DFT results

Within DFT-PBE, the Ga₅As₄Sb(100) surface (Imm2) (film 4.1 angstroms in thickness) is found to have a computed min. direct gap of 1.483 eV.
The (0001) facet of tin(IV) oxide (SnO₂) (P3₂21) (film 14.6 angstroms in thickness) was studied in DFT-PBEsol, where its computed min. direct gap equals 1.590 eV. Measurements on bulk SnO2 (rutile, P42/mnm) find a band gap of 3.5 eV.
Within DFT (LDA), the CSi₃(112̄0) surface (P3m1) (film 3.4 angstroms in thickness) (remark: doubtful: the gap is so narrow that the bands may be crossed or inverted) is found to have a computed min. direct gap of 0.139 eV.
the CdZnS₂(112̄0) surface (R3m) (film 4.0 angstroms in thickness) was studied in DFT-PBE, where its computed min. direct gap equals 2.373 eV.
ScInO3 (R3c) was studied in HSEsol, where its computed min. direct gap equals 4.303 eV.
Within DFT-PBE, GeHfO4 (P21/m) is found to have a computed min. direct gap of 4.243 eV.
The (110) facet of magnesium monoxide (MgO) (film 8.8 angstroms in thickness) was studied in DFT-r2SCAN, where its computed min. direct gap equals 2.661 eV. Experimentally, bulk MgO (Fm-3m) has a band gap of 7.8 eV (direct).
The (100) surface of In3NAs2 (I-4m2) (4.1 Å film) was studied in DFT-PBE, where its computed min. direct gap equals 0.301 eV.
Within revPBE+D3(BJ), BiSbSe₃ (C2/m) is found to have a computed min. direct gap of 0.170 eV.
A film with its surfaces parallel to the (100) planes of SnSiO₄ (thickness t ≈ 9 Å (ordered-cell indices), Se substitution at the outermost O sites) was studied in r²SCAN+rVV10, where its computed min. direct gap equals 0.552 eV.
Within HSE06@PBE, In₃P₂As (Imm2) is found to have a computed min. direct gap of 1.091 eV.
the cubic indium mononitride(110) surface (film 8.9 angstroms in thickness) was studied in HSEsol, where its computed min. direct gap equals 1.103 eV. Measurements on bulk InN (zincblende, F-43m) find a band gap of 0.61 eV (direct).
A free-standing 2D crystal of CdI2-type magnesium diiodide (layer count 3) was studied in PBE+D3(BJ), where its computed min. direct gap equals 3.916 eV.
the α-gallia(0001) surface (R3̄c) (film 6.7 angstroms in thickness) was studied in HSE06@PBE, where its computed min. direct gap equals 4.816 eV. When bulk Ga2O3 (α (corundum), R-3c) is measured, the smallest direct gap is 5.3 eV.
A free-standing 2D crystal of Mg₂H₂O₃ (P3̄m1) (layer count 2) was studied in rev-vdW-DF2, where its computed min. direct gap equals 2.484 eV.
the CuGaSSe(010) surface (Cc) (film 7.7 angstroms in thickness) was studied in DFT-HSE06, where its computed min. direct gap equals 2.420 eV. When bulk CuGaSSe (I-42d) is measured, the band gap is 2.08 eV (experimental value quoted from Samanta).
The (111) surface of cubic Ag2O (Pn-3m) (10.9 Å film) was studied in DFT-HSE06, where its computed min. direct gap equals 1.499 eV. Experimentally, bulk Ag2O (Pn-3m) has a band gap of 1.4 eV.
The (001) facet of low cristobalite (silicon(IV) oxide) (film 7.1 angstroms in thickness) was studied in DFT-PBE, where its computed min. direct gap equals 3.554 eV. When bulk SiO2 (P42/mnm) is measured, the optical gap is 8.75 eV (single crystal, 290 K, optical absorption threshold).
The (101̄1) facet of gallium sesquiselenide (Ga₂Se₃) (R3̄c) (film 8.0 angstroms in thickness) was studied in DFT-PBEsol, where its computed min. direct gap equals 1.000 eV. Experimentally, bulk Ga2Se3 (α, sphalerite, F-43m) has a smallest direct gap of 2.1 eV.
the zinc-blende SiGe(110) surface (d_slab = 7.9 Å, hydrogen termination) was studied in SCAN, where its computed min. direct gap equals 1.535 eV.
TiWO₅ (Pmn2₁) was studied in HSE03, where its computed min. direct gap equals 2.961 eV.
Mg4ZnO5 (Immm) was studied in DFT (LDA), where its computed min. direct gap equals 3.595 eV.
the chalcopyrite cadmium germanium diarsenide(110) surface (film 12.6 angstroms in thickness) was studied in DFT-r2SCAN, where its computed min. direct gap equals 1.017 eV. Experiment gives bulk CdGeAs2 (I-42d) a band gap of 0.57 eV.
the antifluorite dimagnesium stannide(111) surface (film 15.6 angstroms in thickness) was studied in optB88-vdW, where its computed min. direct gap equals 0.807 eV. In the lab, bulk Mg2Sn (Fm-3m) shows a smallest direct gap of 1.2 eV.
Within DFT-PBEsol, the (100) facet of lithium metagermanate (Li₂GeO₃) (Cmc2₁) (film 9.7 angstroms in thickness) is found to have a computed min. direct gap of 3.885 eV. In experiments on bulk Li2GeO3 (Cmc21), the optical gap is 6.0 eV.
Within HSE06@PBE, Cd₂SSe (P3m1) is found to have a computed min. direct gap of 1.463 eV.
The (110) surface of NbN (I41md) (7.1 Å film) was studied in DFT-HSE06, where its computed min. direct gap equals 0.544 eV.
the GeSiO₄(100) surface (P4̄2₁m) (film 6.5 angstroms in thickness) was studied in DFT-PBEsol, where its computed min. direct gap equals 3.071 eV.
Within DFT-HSE06, the cinnabar-type mercury(II) selenide(101̄0) surface (P3₁21) (film 13.5 angstroms in thickness) is found to have a computed min. direct gap of 1.693 eV. Measurements on bulk HgSe (F-43m) find a band gap of 0.0 eV (zero-gap material).
Within DFT (LDA), a free-standing 2D crystal of Al₂TeSe (R3m) (layer count 3) is found to have a computed min. direct gap of 1.508 eV.
InGaTe₂ (P6₃mc) was studied in r²SCAN+D3(BJ)-ATM, where its computed min. direct gap equals 0.701 eV.
the GeSi₃(100) surface (C2/m) (d_slab = 18.9 Å, hydrogen termination) was studied in DFT-HSE06, where its computed min. direct gap equals 1.478 eV.